* orthorhombic CaSr3O4 [Cmmm, orthorhombic], N_O, site 4h at 0.26 0 0.5: r2SCAN with HSE06 band edges E_ZPL (hole capture, initial charge -1) 2.47 eV, relaxation energy E_rel (hole capture, initial charge -1) 0.89 eV, mean phonon energy of the q → q + 1 hole-capture transition with q = -1 44 meV, lower bound on the HR factor for hole capture at charge -1 20.2, classical energy barrier for hole capture by multiphonon emission at charge -1 0.71 eV, Eem (radiative h⁺ capture, initial charge -1) 1.58 eV
* Sc2(SeO3)(SeO4)(TeO3) [P21/c], (100) surface, ending in half a plane of O over half a plane of O and Te: r²SCAN mean tensile surface stress (τ11 + τ22)/2 0.6 N/m
* monoclinic ErPm2Tl3Te6 [C2/m, monoclinic], neutral V_Te, site 8j at 0.23 0.34 0.72, Te-rich: r2SCAN+rVV10 ΔEf 3.92 eV
* monoclinic TaFeTe3 [P21/m, monoclinic], neutral V_Fe, Fe-rich: r2SCAN+rVV10 defect formation energy (no ionic relaxation) 0.72 eV
* Fe0.5Mn0.5B4 [Pnnm, orthorhombic], random alloy: r²SCAN average magnitude of the local Fe spin moment (atomic spheres) 0.11 μ_B, average magnitude of the local Mn spin moment (atomic spheres) 0.63 μ_B
* m-hafnium dioxide, N_O–Cu_i pair: PBE0 (remark: the host may rearrange around N_O–Cu_i(+6); N_O–Cu_i(+6) may not be converged; N_O–Cu_i(+5) may not be converged) charge-state transition level (+6/+5) referenced to the VBM 1.17 eV
* 1T-platinum(IV) sulfide [P-3m1, trigonal], N_S: r2SCAN+rVV10 with HSE06 band edges E_ZPL (hole capture, initial charge -1) 0.81 eV, relaxation energy E_rel (hole capture, initial charge -1) 0.22 eV, mean phonon energy of the q → q + 1 hole-capture transition with q = -1 47 meV, lower bound on the HR factor for hole capture at charge -1 4.8, classical energy barrier for hole capture by multiphonon emission at charge -1 0.38 eV, Eem (radiative h⁺ capture, initial charge -1) 0.59 eV
* BiAl2S4 [P4/nnc], Cl on S's site: HSE06 (remark: further charges may be stable) charge-state transition level (+1/-1) referenced to the VBM 2.49 eV, charge-state transition level (+1/-1) under the CBM 0.89 eV
* rhombohedral TiAl2MgO6 [R3, rhombohedral], Li_Mg: HSE06 (remark: further charges may be stable) charge-state transition level (0/-1) referenced to the VBM 0.80 eV, charge-state transition level (0/-1) under the CBM 4.44 eV
* MnSO4 [Cmcm], (110) surface, ending in half a plane of Mn over O: r2SCAN+U m_loc of the uppermost Mn sites 4.04 μ_B
* c-boron nitride, V_N: HSE06 (remark: v_N can rearrange into a lower defect) charge-state transition level (0/-1) referenced to the VBM 4.71 eV, charge-state transition level (0/-1) under the CBM 1.08 eV
* cristobalite-type BPO4 [I-4], F on O's site: HSE06 charge-state transition level (+1/-1) referenced to the VBM 5.43 eV, charge-state transition level (+1/-1) under the CBM 4.08 eV
* monoclinic indium gallium zinc oxide [P2/m, monoclinic], Hf_In–F_i pair, an ordered alloy: HSE06 (remark: Hf_In–F_i(+2) can rearrange into a lower defect; Hf_In–F_i can rearrange into a lower defect; F_i can rearrange into a lower defect) E_bind (energy released on pairing) for EF at the VBM -0.03 eV
* CaF2 [Fm-3m], vacancy of F next to interstitial H: HSE06 (remark: the atom fills the vacancy) charge-state transition level (+2/0) referenced to the VBM 4.77 eV, charge-state transition level (+2/0) under the CBM 4.68 eV
* copper, copper-vacancy-assisted migration of copper-site zinc: r²SCAN three-dimensional migration energy 0.80 eV, highest solute-jump saddle-point energy Esp 0.58 eV, diffusion activation energy Q 1.89 eV, vacancy formation energy 1.18 eV, solute-vacancy binding energy (positive = attractive) 0.09 eV; vs measured: Cu (Fm-3m): activation energy of diffusion = 189 kJ/mol (for Zn)
* zinc blende ZnS [F-43m, cubic], diffusion of interstitial gold, 1+ charge state: HSE06 three-dimensional migration energy 0.66 eV
* monoclinic BaZn2P2O8 [P21/c, monoclinic], N_O, site 4e at 0.23 0.08 0.8: r2SCAN with HSE06 band edges charge-state transition level (+1/0) referenced to the VBM 1.11 eV, charge-state transition level (+1/0) under the CBM 5.00 eV, charge-state transition level (0/-1) referenced to the VBM 2.89 eV, charge-state transition level (0/-1) under the CBM 3.22 eV
* kagome Sn2Fe3(10-11) [R-3m, rhombohedral], terminated by Sn over Fe: r²SCAN surface energy 1.05 J m-2
* monoclinic AlGaO3, V_Al, in the growth that favours it most: r2SCAN with HSE06 band edges formation energy at the VBM for charge state +1 5.70 eV, formation energy at the VBM for charge state -2 9.54 eV, formation energy at the VBM for charge state -3 12.31 eV
* β-germanium(IV) selenide: r2SCAN+rVV10 formation energy from the elements -0.29 eV per atom; vs measured: formation enthalpy = -102 kJ/mol (by combustion calorimetry in fluorine)
* tetragonal Mg4TeSe2S [P-4m2, tetragonal], Ni_Mg, site 2g at 0 0.5 0.15, in the growth that favours it most: r2SCAN+rVV10 with HSE06 band edges formation energy at the VBM for charge state +2 1.12 eV, formation energy at the VBM for charge state +1 0.80 eV, formation energy at the VBM for charge state 0 1.01 eV, formation energy at the VBM for charge state -1 3.07 eV, formation energy at the VBM for charge state -2 6.74 eV
* tetragonal LiGe(100) [I41/a, tetragonal], terminated by Li over Ge, Li and Ge: r²SCAN surface energy 0.52 J m-2
* hexagonal MnScSi(0001) [P-62m, hexagonal], terminated by Sc3Si over Mn3Si2: r²SCAN work function Φ 3.71 eV
* La3YO6 [R-3], La on Y's site, site 3b at 0 0 0.5: r2SCAN with HSE06 band edges charge-state transition level (0/-1) referenced to the VBM 4.94 eV, charge-state transition level (0/-1) under the CBM 0.44 eV, charge-state transition level (-1/-2) referenced to the VBM 5.34 eV, charge-state transition level (-1/-2) under the CBM 0.05 eV
* monoclinic Pd5Se(21-1) [C2/m, monoclinic], terminated by Pd over Pd3Se: r²SCAN shift of the outer Pd atoms toward the vacuum, relative to the slab midplane -0.07 Å
* trigonal Al2Ti4CN(0001) [P-3m1, trigonal], terminated by Al over Ti and N: r²SCAN work function Φ 3.99 eV
* monoclinic CaSr2TeO6(10-1) [P21/c, monoclinic], terminated by O over O: r²SCAN ESS − EV (filled surface states) 0.54 eV, unoccupied surface-state depth (Ec − Ess) 0.71 eV, mean tensile surface stress (τ11 + τ22)/2 0.3 N/m
* hexagonal WFe2Ba3O9(10-10) [P63mc, hexagonal], terminated by BaO (out of Ba2FeWO2) over 2 O, BaFeWO (out of Ba2FeWO2) and 4 O, from the bulk band edges: HSE06 electron affinity 1.64 eV
* orthorhombic ZnCaO2(110) [Pna21, orthorhombic], terminated by ZnO over ZnO, from the bulk band edges: r²SCAN electron affinity 4.03 eV
* SnI2O6F2 [P21]: r2SCAN+rVV10 formation energy from the elements -1.10 eV per atom
* elemental silicon, Al_Si–Si_i pair: r²SCAN (remark: Al_Si–Si_i(+1) has rearranged away from the named sites) E_bind (energy released on pairing) for (Al_Si-Si_i)• formed from Al_Si′ + Si_i•• 1.88 eV
* rhombohedral Al7Au3Nd(0001) [R-3c, rhombohedral], terminated by a half-occupied layer of Al over Nd and, on the other side, terminated by a half-occupied layer of Al over Au3Al: r²SCAN γ_avg 1.61 J m-2, average tensile surface stress (τ11 + τ22)/2 0.9 N/m